First-principles data

## ordered Mg0.5Zn0.5Se [No. 122]
optB86b-vdW results
volume: 24.7 Å³/atom

## anti-CdI2-type Ti2O, -2% uniaxial strain along [1-100]
GFN1-xTB (tight binding) results
volume: 12.4 Å³/atom

## ReVMo2Te8 [No. 44], +1% biaxial strain in the (010) plane
r2SCAN+rVV10 results
volume: 25.9 Å³/atom

## SnBePAs [No. 24]
PET-OMat-S (machine-learned potential) results
volume: 21.4 Å³/atom

## cubic TiLaO3
PET-OMat-S (machine-learned potential) results
volume: 12.4 Å³/atom
observed: volume 12.05 Å³/atom (diffraction)

## Au [Fm-3m], -0.75% biaxial strain in the (111) plane
rSCAN results
volume: 17.7 Å³/atom
observed: unstrained Au (Fm-3m): volume 16.88 Å³/atom (293 K, diffraction)

## Al7P2AsSb4 [R3m]
r2SCAN meta-GGA results
volume: 25.8 Å³/atom

## Mo2C [P-31m]
DFT (PBEsol) results
volume: 12.2 Å³/atom

## Rh4Fe [R-3m]
DFT (PBEsol) results
volume: 13.1 Å³/atom

## GdNdO2 [R-3m]
SevenNet-0 (machine-learned potential) results
volume: 15.7 Å³/atom

## TaCsAs2O8 [No. 12], +1% biaxial strain in the (010) plane
r2SCAN meta-GGA results
volume: 18.2 Å³/atom

## 1T-VTe2 [No. 164], -1.5% biaxial strain in the (0001) plane
DFT-LDA results
remark: doubtful
volume: 22.3 Å³/atom
observed: unstrained VTe2 (C2/m): volume 24.47 Å³/atom (diffraction)

## Al6NiCo3 [No. 38]
PET-OMat-S (machine-learned potential) results
volume: 12.5 Å³/atom

## NiRb2Cl5 [No. 107]
HISS results
volume: 30.2 Å³/atom

## Sn4Ni2Pt [No. 166]
SevenNet-l3i5 (machine-learned potential) results
volume: 19.7 Å³/atom

## ordered ZnSnSe1.5Te0.5 [No. 99]
PET-OMAD-S (machine-learned potential) results
volume: 23.5 Å³/atom

## Ni5RhMo2 [No. 38]
PET-OMat-S (machine-learned potential) results
volume: 12.3 Å³/atom

## Ni2RhW [No. 139], -1% biaxial strain in the (100) plane
MACE-MPA-0 (machine-learned potential) results
volume: 12.9 Å³/atom

## InHg2CuS4 [No. 31]
r2SCAN meta-GGA results
volume: 23.5 Å³/atom

## Sn2CdO3 [No. 99]
r2SCAN+D3(BJ) results
volume: 17.0 Å³/atom

## C46H26Br6N8O12 [No. 2], at 1.5 GPa
SevenNet-l3i5+D3(BJ) (machine-learned potential) results
volume: 10.1 Å³/atom

## CoV5Si2 [No. 115]
r2SCAN meta-GGA results
volume: 12.3 Å³/atom

## Sc2MgSiO6 [No. 148]
DFT (PBEsol) results
volume: 9.9 Å³/atom

## PbCo5Ge [No. 123]
HSE06 hybrid DFT results
remark: doubtful: the cell isn't fully relaxed
volume: 15.3 Å³/atom

## PtZr3S2Se6 [No. 10]
HSE06+D3 results
volume: 24.2 Å³/atom

## InCuPd2 [No. 123]
PET-OMAD-S (machine-learned potential) results
volume: 15.0 Å³/atom

## Y2PrMg5 [No. 139]
DFT (PBEsol) results
volume: 25.7 Å³/atom

## GaHgIr2 [No. 221]
PET-OMAD-S (machine-learned potential) results
volume: 15.2 Å³/atom

## InNiAuAg [No. 156]
PET-OMat-S (machine-learned potential) results
volume: 17.5 Å³/atom

## Ag5Sn2 [P-1], +0.8% biaxial strain in the (010) plane
PET-MAD-S 1.6 (machine-learned potential) results
volume: 19.5 Å³/atom

## β-O [R-3m], at 1.5 GPa
CHGNet 0.3.0+D3(BJ) (machine-learned potential) results
volume: 16.5 Å³/atom

## C6N4 [No. 14]
rev-vdW-DF2 results
volume: 15.2 Å³/atom